Calculated properties

| Crystal | Symmetry | System | experimental value | Theory | Remark | Result |
|---|---|---|---|---|---|---|
| InGa5Al2N8 | I-4m2 | neutral Al-on-Ga antisite (site 1 of 2), 32-atom cell | - | HSE06@PBE | - | calculated largest energy gap near the Fermi level 3.055 eV; calculated occupied-unoccupied gap 3.055 eV |
| As4S3Se3 | Cm | - | As4S3Se3 (amorphous): density 3.92 g/cm³ | PBE+D3(BJ) | - | unit-cell edge length a 13.02 Å; unit cell dimension b 3.663 Å; cell length c 9.157 Å; theoretical density 4.837 g/cm³; mean nearest-neighbour distance 2.441 Å; conventional-cell β 96.01 ° |
| O1-NiO2 | - | two-dimensional crystal, 1 layer | - | HSEsol | - | calculated E_gap 2.85 eV |
| B3 TiC | - | (110)-oriented surface, 11.6 Å film | - | DFT-HSE06 | - | calculated lowest direct bandgap 0.918 eV |
| Sc2AgGeN4 | P-6m2, #187 | molybdenum substitutional on scandium, 1 in 8 | - | DFT (LDA) | doubtful: it includes the strain energy of another functional's geometry | substitution energy E_sub 1.82 eV |
| rhombohedral Bi2Se3 | R-3m | - | volume 28.38 Å³/atom (diffraction) | r2SCAN+D3(BJ) | - | V/N 29.0 Å3/atom |
| perovskite BaZrS3 | Pnma | (100) surface, 10.6 Å film | - | DFT-r2SCAN | - | ionization potential (IP) 6.00 eV |
| TlSe-type TlS | - | - | formation enthalpy -52.72 kJ/mol, or -0.2732 eV/atom (298 K) | DFT-r2SCAN | - | enthalpy of formation -0.34 eV/atom |
| CdZnCl4 | C2/m, #12 | two-dimensional crystal, 3 layers | - | r2SCAN+D3(BJ) | - | electron affinity 3.69 eV |
| D022 Pd3In | - | - | - | DFT-PBE | doubtful | DOS within ~0.2 eV of EF 0.410 states/eV per atom |
| YFeNi2Pt2 | Amm2, #38 | - | - | SevenNet-0 (machine-learned potential) | - | bulk modulus K 158 GPa |
| BiSb3Se6 | - | two-dimensional crystal | - | DFT (LDA) | - | ionization potential (IP) 5.88 eV |
| SiGe | P1, #1 | magnesium substitutional on silicon (site 3 of 4), 1 in 16 | - | AM05 | - | substitution energy E_sub 1.62 eV |
| beta-Sn | I41/amd | (001) surface, 12.9 Å film | Sn (I41/amd): mean surface energy 0.685 J/m² (at the melting point) | PET-OMAD-S (machine-learned potential) | - | surface energy per unit area 0.50 J/m^2 |
| D019 Ti3In | - | (0001)-oriented surface, 7.1 Å film | - | DFT-PBEsol | - | DOS within ~0.2 eV of EF 2.205 states/eV per atom |
| CdMnZnTe3 | Imm2, #44 | (010)-oriented surface, 6.6 Å film | - | DFT (LDA) | - | vacuum work function 4.78 eV |
| Ca2CuO2Br2 | - | two-dimensional crystal | - | PBE+D4 | doubtful | DOS within ~0.4 eV of EF 0.113 states/eV per atom |
| Sr2Ca2SiGe | Pmn2_1, #31 | (100)-oriented surface, 9.8 Å film | - | DFT-PBE | doubtful: it includes the strain energy of another functional's geometry | surface energy per unit area 0.82 J/m^2 |
| BaCd2CTe | P3m1, #156 | iodine substitutional on tellurium, 1 in 6 | - | PBE+D3(BJ) | - | calculated occupied-unoccupied gap 0.000 eV |
| Sn2SSe3 | - | two-dimensional crystal | - | TPSS | doubtful | ionization potential (IP) 6.25 eV |
| Zn2Sc3GaO8 | R-3m, #166 | - | - | DFT-PBEsol | doubtful: it includes the strain energy of another functional's geometry | alloy formation enthalpy from the Fd-3m parent compounds ZnGa2O4 and ZnSc2O4 24.89 meV per atom |
| Sb4Se3Te3 | Cm | sheet, 2 layers | - | DFT (LDA) | doubtful | ionization potential (IP) 5.31 eV |
| GaAl2PAs2 | P3m1, #156 | neutral arsenic on the gallium site, 24-atom cell, from the pure elements | - | DFT-PBEsol | - | formation energy E_f 1.98 eV |
| GaAl3As3Sb | Cm, #8 | (010)-oriented surface, 4.1 Å film | - | PBE0@PBE | - | electron affinity 3.13 eV |
| LaGaO3 | - | thin film exposing the (100) face, about 8 Å thick, with Se for the outermost O | - | SCAN | - | electron affinity 4.69 eV |
| Ge2BiSb3Te8 | Cm, #8 | - | - | rev-vdW-DF2 | - | average layer-to-layer distance 13.82 Å |
| GaAlN2 | R3m | Pb substituting for Al, 1 in 7 | - | r2SCANh | - | calculated largest energy gap near the Fermi level 1.828 eV; calculated occupied-unoccupied gap 0.611 eV; net spin magnetic moment per cell 0.982 μ_B; highest spin magnetic moment among all atomic sites 0.166 μ_B |
| SiO2 | - | thin film exposing the (0001) face, about 9 Å thick | - | WC | - | electron affinity 4.75 eV |
| BiSbSe3 | - | magnesium substitutional on bismuth in a sheet, 1 in 4 | - | LAK | doubtful | vacuum work function 5.51 eV |
| In3GaAlSb5 | R3m, #160 | neutral gallium on the antimony site (site 4 of 5), 40-atom cell | - | r2SCAN+D3(BJ) | doubtful: the moment doesn't fit the electron count, so bands are partly filled on this k-mesh | net spin magnetic moment per cell 0.855 μ_B; highest spin magnetic moment among all atomic sites 0.069 μ_B |
| Ge3Si3N8 | R3, #146 | oxygen substitutional on nitrogen (next to 2 Ge and 1 Si), 1 in 16 | - | DFT-PBEsol | - | calculated largest energy gap near the Fermi level 1.500 eV; calculated occupied-unoccupied gap 0.000 eV |
| CdZn3O4 | P3m1, #156 | (11-20)-oriented surface, 5.0 Å film | - | r2SCAN+D3(BJ) | - | electron affinity 4.43 eV |